Simulation summary

Within r²SCAN, ternary skutterudite Ge3Ir2S3 [R-3, rhombohedral] is found to have an atomic volume of 18 Å3/atom. Within r²SCAN, the hafnium titanium antimonide HfTiSb [I4/mmm, tetragonal] is found to have an atomic volume of 20 Å3/atom. delafossite CuTaN2 [R-3m] was studied in r²SCAN, where its atomic volume equals 12 Å3/atom. Measurements on it find a volume of 12.38 Å³/atom (293 K, diffraction). the tin molybdenum oxide SnMoO2 [C2/m, monoclinic] was studied in r²SCAN, where its atomic volume equals 15 Å3/atom. Mg3In2Se6 [P-3m1] was studied in r²SCAN, where its atomic volume equals 25 Å3/atom. LaMnSbO6 [P312] was studied in r²SCAN, where its atomic volume equals 13 Å3/atom. LaBi3Te6 [P21/m] was studied in r2SCAN+rVV10, where its atomic volume equals 36 Å3/atom. the zirconium tin carbide Zr5Sn2C3 [R-3m, rhombohedral] was studied in r²SCAN, where its atomic volume equals 17 Å3/atom. Within HSE06+D3, ZnAlSbSe [R3m] is found to have an atomic volume of 25 Å3/atom. Within r²SCAN, WMo intermetallic [P4/nmm, tetragonal] is found to have an atomic volume of 16 Å3/atom. Within r2SCAN+U, the rubidium iron titanium oxide RbFeTi3O8 [Cm, monoclinic] is found to have an atomic volume of 12 Å3/atom. Within r²SCAN, YBiO4 [P2/c] is found to have an atomic volume of 13 Å3/atom. CdIn2SnAs4 [I-42m] was studied in r2SCANh, where its atomic volume equals 28 Å3/atom. Sc2Ni2Cd3 intermetallic [Cmmm, orthorhombic] was studied in r²SCAN, where its atomic volume equals 18 Å3/atom. MgZnTe2 [I-42d] was studied in r2SCAN+rVV10, where its atomic volume equals 31 Å3/atom. Within HSEsol, the mercury cadmium selenide Hg4CdSe5 [I-4m2, tetragonal] is found to have an atomic volume of 28 Å3/atom. the copper zinc gallium telluride CuZnGaTe3 [Cm, monoclinic] was studied in r²SCAN, where its atomic volume equals 28 Å3/atom. Y3SbSe2 [Immm] was studied in r²SCAN, where its atomic volume equals 26 Å3/atom. Within r2SCAN+rVV10, orthorhombic Bi2S3 is found to have an atomic volume of 25 Å3/atom. Experiment gives it a volume of 25.11 Å³/atom (diffraction). Within r²SCAN, the strontium yttrium tantalum oxide Sr2YTaO6 [I4/m, tetragonal] is found to have an atomic volume of 14 Å3/atom. In the lab, Sr2YTaO6 (P21/c) shows a volume of 14.04 Å³/atom (293 K, diffraction). Within r²SCAN, orthorhombic Ca2Si [Pnma] is found to have an atomic volume of 28 Å3/atom. the lutetium magnesium carbide Lu3MgC [Pm-3m, cubic] was studied in r²SCAN, where its atomic volume equals 22 Å3/atom. Within r²SCAN, the titanium tin oxide Ti3SnO [Cmcm, orthorhombic] is found to have an atomic volume of 15 Å3/atom. Within r²SCAN, Ba3MgTaNbO9 [P3m1] is found to have an atomic volume of 14 Å3/atom.